crystal	symmetry	case	method	result	experiment
In2Al2As2SbP	Pm	-	GW (G0W0 from PBEsol)	calculated energy band gap 0.80 eV	-
Ba5V3Mn2O15	P-3m1	-	PBE+U	lattice parameter a 5.743 angstrom; unit cell dimension c 11.87 angstrom	-
rhombohedral FeBiO3	R3m, No. 160	-	PBE	magnetic moment per atom 0.62 μ_B/atom	FeBiO3 (perovskite): saturation moment per atom = 0.01 μB (in a saturating field, 5 K, weak ferromagnetism of canted antiferromagnet, epitaxial film, SQUID magnetometry)
rock-salt InN	Fm-3m	-	PBE	cell volume per atom 13.2 A^3/atom	InN (P63mc): volume = 15.39 Å³/atom (diffraction)
tetragonal NbO2	I41/amd, No. 141	-	r²SCAN	density of electronic states g(E) within roughly 0.2 eV on either side of the Fermi level 0.222 states/eV per atom	-
orthorhombic GaIn2ScN4	Cmmm, No. 65	-	PBE	conduction-band effective mass 0.11 m₀	-
tetragonal Ru9MoNb2	P4/mmm, No. 123	at 4 GPa	MACE-MPA-0 (machine-learned potential)	cell volume per atom 14.7 A^3/atom	-
SnWO5	I4mm	-	PBE	conduction-band effective mass 1.00 m₀	-
hexagonal NbB2	-	+2% axial strain in the [0001] direction	PBEsol	density of electronic states g(E) within roughly 0.2 eV on either side of the Fermi level 0.350 states/eV per atom; mean Fermi speed 8.204 10⁵ m/s; E_strain 4.195 meV atom⁻¹; uniaxial stress (tension positive) 7.175 GPa	-
Sr3ReH7	P63/mmc	-3% uniaxial strain along [0001]	AM05	conduction-band effective mass 0.90 m₀	-
rock-salt GaN	Fm-3m	-	PBEsol	mean high-frequency relative permittivity 8.133; directionally averaged long-wavelength refractive index 2.852; optical anisotropy Δn (n_e − n_o) 0.000	GaN (P63mc): electronic permittivity = 5.5; GaN (wurtzite, P63mc): refractive index = 2.5 (298 K, near band gap energy)
orthorhombic ordered HgS0.5Se0.5	Amm2, No. 38	-	PBE	density of electronic states g(E) within roughly 0.2 eV on either side of the Fermi level 0.387 states/eV per atom; mean Fermi speed 5.328 10⁵ m/s	-